Calculations on the (02-21) facet of Cu3InO6 (space group No. 148) with DFT (r2SCAN) yield a surface energy of 0.3 J m-2.
With HSE06, as a correction to r2SCAN+rVV10, we obtain for the (10-10) facet of In2MoO6 (space group No. 150) (remark: a learned potential puts a cut that couldn't be used 0.15 J/m² lower) an ionisation energy calculated with HSE06 of 9.08 eV and a hybrid-functional (HSE06) electron affinity at the most stable facet of 5.69 eV.
Calculations on LaNiB3O7 (space group No. 67) with r2SCAN+U yield a theoretical density of 5.19 g/cm³ and a decomposition energy ΔEd (compound minus competing phases) of -26 meV atom⁻¹.
Calculations on SrSnGeO5 (space group No. 2) with r2SCAN+rVV10 yield a mean atomic volume of 13 Å³ per atom.
With DFT (r2SCAN), we obtain for Li3YNi8 (space group R3m) an enthalpy of formation of -0.1 eV per atom.
With hybrid DFT (HSE06), we obtain for BaSi2O5 (space group Cmce) an electron Fermi-surface complexity factor calculated with the HSE06 hybrid functional of 1, a me* (HSE06, lightest direction) of 0.40 m_0, a HSE06 electron effective mass along the heaviest direction of 0.60 m_0, a smallest HSE06-calculated vertical energy difference between the electron band and the next band near the CB edge of 0.50 eV, an assured electron Fermi-surface complexity factor Nv*K* at the HSE06 level of 1 and an assured electron density-of-states effective mass (HSE06) of 0.45 m_0.
With GW (G0W0@r2SCAN), we obtain for CsHf2Br9 (space group No. 13) a calculated E_gap of 5.4 eV.
Calculations on the (100) facet of Hf2Ni6Pt (space group No. 12) (NSP calculation) with DFT (r2SCAN) yield a surface energy of 2.2 J m-2.
Calculations on the (0001) surface of 4Hb-TaS2 (space group P63/mmc) with PET-MAD, on structures that it relaxed and DFT didn't (remark: on the second side of (0001), next to S) yield a dissociative adsorption barrier of gas-phase H2 (MLIP, on MLIP-relaxed structures) of 1.34 eV, an activation energy for H2* dissociation (ML potential energies and geometries) of 1.44 eV, a transition-state energy for H2 dissociation (MLIP energies and geometries) of 1.34 eV and a machine-learned force field (MLFF) energy of side-by-side H2 dissociation products at MLFF-optimized geometries of -0.14 eV.
With DFT (r2SCAN), we obtain for monoclinic indium tantalate a r2SCAN electronic dielectric constant of 4.48.
Calculations on the He(i) defect in V3GeC (space group No. 63) with DFT (r2SCAN) yield a binding energy Eb of one inserted He atom of -3.97 eV, a volume occupied by a single inserted He atom of 6.7 Å3 and a ΔM_tot of the cell on adding one He atom of 0.00 μ_B.
With DD-RSH-CAM with spin-orbit coupling, we obtain for olivine-type Mg2SnSe4 a calculated E_gap of 2.7 eV.
Calculations on Zr6Cu7Zn16 (space group No. 225) with RPBE (remark: −3.16 eV on another face) yield an Ead of N using RPBE of -0.77 eV.
Calculations on Ho4Ni10Al21 (space group No. 12) with DFT (r2SCAN) yield a mean atomic volume of 15 Å³ per atom.
With DFT (r2SCAN), we obtain for Y2MgNi2 (space group P4/mbm) a bulk elastic modulus of 74 GPa.
Calculations on Ba3SbN (space group No. 62) with DFT (r2SCAN) yield a mean atomic volume of 33 Å³ per atom.
Calculations on the (102) facet of Ag2HgSiTe4 (space group No. 121) with DFT (r2SCAN) (remark: on (102), C next to Si, H to Si and Te) yield a r2SCAN E_act for surface dissociation of CH4 (gas-phase initial state) of 1.516 eV, a r²SCAN barrier height ΔE‡ for dissociating adsorbed CH4 of 1.60 eV and an ETS for CH4 dissociation in r2SCAN of 1.52 eV.
With hybrid DFT (HSE06), we obtain for In2Se5 (space group No. 12) a calculated smallest direct gap of 1.77 eV and a calculated band-gap energy (incl. SOC) of 1.51 eV.
With rev-vdW-DF2, we obtain for InGeTe3 (space group No. 162) a theoretical density of 5.93 g/cm³ and a decomposition energy ΔEd (compound minus competing phases) of 12 meV atom⁻¹.
With DFT-PBEsol, we obtain for HgSnBi2 (space group Pmmn) a total magnetic moment per atom of 0.0 Bohr magnetons per atom.
Calculations on the (211) facet of lanthanum zirconate pyrochlore with HSE06, as a correction to r2SCAN yield an ionisation energy calculated with HSE06 of 6.39 eV and an electron affinity χ calculated with HSE06 of 0.78 eV.
Calculations on PdAg7 (space group No. 225) with r2SCAN+rVV10 yield an enthalpy of formation of 0.0 eV per atom.
Calculations on YIn7Al24P32 (space group No. 215) with r2SCANh yield a mean atomic volume of 22 Å³ per atom.
With r2SCAN+rVV10, we obtain for Hg2CdS3 (space group No. 36) an enthalpy of formation of -0.4 eV per atom.
In the lab, Cu4Mo5O17 (P-1) shows a volume of 12.15 Å³/atom (diffraction). Calculations on Cu4Mo5O17 (space group P-1) with r2SCAN+U yield a mean atomic volume of 12 Å³ per atom.
With hybrid DFT (HSE06), we obtain for anti-Ruddlesden–Popper Ca4Bi2O a calculated smallest direct gap of 1.76 eV and a calculated band-gap energy (incl. SOC) of 0.88 eV.
With HSE06, as a correction to r2SCAN+rVV10, we obtain for the (010) surface of DyClF2 (space group Cmcm) (remark: 4f levels left out) an ionisation energy calculated with HSE06 of 8.92 eV and a hybrid-functional (HSE06) electron affinity at the most stable facet of 2.29 eV.
With DFT (r2SCAN), we obtain for the (101) surface of Dy2Ni3Si5 (space group Ibam) (no spin) a workfunction of 4.2 eV.
In experiments on CaMoO4 (I41/a), the highest zone-centre phonon is 877 cm⁻¹ (Raman spectroscopy). Calculations on scheelite-type calcium molybdate (space group No. 88) with r2SCAN, harmonic yield a minimum optical phonon frequency at q = 0 (r2SCAN, imaginary given as negative) of 113 cm⁻¹, a highest Γ-point phonon frequency without LO-TO splitting (r2SCAN) of 895 cm⁻¹, a r2SCAN frequency of the softest cell-doubling mode (imaginary shown as negative) of 72 cm⁻¹, a r2SCAN imaginary soft-mode frequency (most negative value, 0 if none) of 0 cm⁻¹, a maximum phonon frequency (r2SCAN) of 916 cm⁻¹ and a r2SCAN phonon frequency averaged over all modes of 377 cm⁻¹.
Calculations on the (011) facet of MnV2O5 (space group No. 63) with r2SCAN+rVV10 yield an E_vac − E_VBM (semilocal DFT) of 6.01 eV and a semi-local DFT electron affinity (EA) of 4.53 eV.
Calculations on Hf3Pd4P3 (space group No. 62) with DFT (r2SCAN) yield an enthalpy of formation of -1.0 eV per atom.
With DFT (r2SCAN), we obtain for the (010) surface of Sr3LaMn2O8 (space group Amm2) a surface energy of 1.0 J m-2.